DFT results

r²SCAN gives the (011) orthorhombic AlNbNi surface (space group Amm2) a surface energy of 2.42 J/m2.
PBEsol+DMFT at 600 K with a fixed double counting gives rhombohedral C3Mg2Ti5 (space group R-3m) (double counting: fixed, bands: pbesol, kelvin: 600) a magnetic ions' share of the states at the poorer edge of the gap by DMFT, taken as 0 if there is no gap or a wide band sets it of 0.00 %.
r²SCAN predicts that hexagonal indium manganite (MnInO3) (space group P63/mmc) has a volume of 11.5 Å³/atom.
r²SCAN gives CuV2O6 (space group P-1) a volume of 12.3 Å³/atom.
HSE06 gives triclinic dipotassium tetraborate (K2B4O7) (space group P-1) a computed least direct gap of 6.69 eV.
r²SCAN predicts that tetragonal Ga2Mn (space group P4/mmm) has a formation energy of -0.16 eV/atom.
PBEsol gives tetragonal Ge3Ni2Sc (space group I4/mmm) a formation energy of -0.56 eV/atom.
r²SCAN predicts that the (111) surface of Co2Te3O8 (space group C2/c) has a surface energy of 0.40 J/m2.
r²SCAN gives orthorhombic Al4CaO8Pb (space group Imm2) a volume of 12.8 Å³/atom.
HSE06 predicts that rhombohedral Ba3O8Sb2 (space group R-3m) has a computed least direct gap of 4.67 eV.
r²SCAN predicts that the (21-30) hexagonal Cu2Ta surface (space group P6/mmm) has a surface energy of 2.54 J/m2.
When CdO (Fm-3m) is measured, the volume is 12.94 Å³/atom (diffraction). HSE06 predicts that wurtzite cadmium monoxide has a volume of 16.3 Å³/atom.
r2SCAN+rVV10 predicts that tetragonal K2Na4O5Zn2 (space group P42/mnm) has a density of 3.09 g/cm³, an energy above competing phases of 40 meV/atom and a cohesive energy of 3.33 eV/atom.
r2SCAN+U predicts that the (121) surface of NdScO3 (space group Pnma) (remark: 4f levels left out) has an ionization energy of 6.20 eV.
r²SCAN predicts that half-Heusler PtSnTi (space group F-43m) has a density of 10.13 g/cm³, an energy above competing phases of -257 meV/atom and a cohesive energy of 5.45 eV/atom.
r²SCAN gives monoclinic CNTi4 (space group P21/c) a shear modulus of 127 GPa and a Young's modulus of 316 GPa.
r²SCAN gives KSrCeSbO6 (space group F-43m) a net magnetic moment of 0.00 μB/atom.
r2SCAN, under hydrostatic pressure predicts that monoclinic Al3N4Sc (space group Cm) has a bulk modulus under hydrostatic pressure of 186 GPa.
r2SCAN+U gives monoclinic KMn3O6 (space group C2/m) a formation energy of -1.97 eV/atom.
the RPA on the volume (on r2SCAN's orbitals) gives monoclinic gallium orthovanadate (GaVO4) (space group P2/c) a volume by the RPA of 9.75 Å³ per atom.
r²SCAN gives FeCo3Ga4 (space group Im-3m) a largest atomic moment of 1.91 μB, a magnetisation of 0.13 T and a size of the spin polarisation at Fermi level of 42 %.
r2SCAN+rVV10 gives trigonal BrGdLi (space group P-3m1) an exfoliation energy of 14.3 meV/Å², a depth of a free layer's highest filled level below the vacuum's of 3.941 eV, a net moment of a free layer of 0 μB per nm², a computed excess of a free layer's band gap over the crystal's of 0.00 eV and a step in the vacuum level across a free layer of 0.00 eV.
In experiments on PbO2 (P42/mnm), the density is 9.64 g/cm³ (plattnerite) and the cohesive energy is 3.34 eV per atom (heats of formation). r²SCAN gives β-plumbic oxide (space group P42/mnm) a density of 9.39 g/cm³, an energy above competing phases of -45 meV/atom, a cohesive energy of 3.80 eV/atom and a states at Fermi level of 0.04 per eV per atom.
r²SCAN predicts that Nd2Fe15Co2 (space group R-3m) has a volume of 14.1 Å³/atom.